indium(III) phosphide (biaxially strained by -2.25% in the (110) plane) was studied in r2SCAN, where its V/N equals 25 Å3/atom. In the lab, unstrained InP (F-43m) shows a volume of 25.27 Å³/atom (diffraction).
Within LDA, AgYBaSe3 (space group Cmcm) is found to have a ΔHf of -1.6 eV per atom.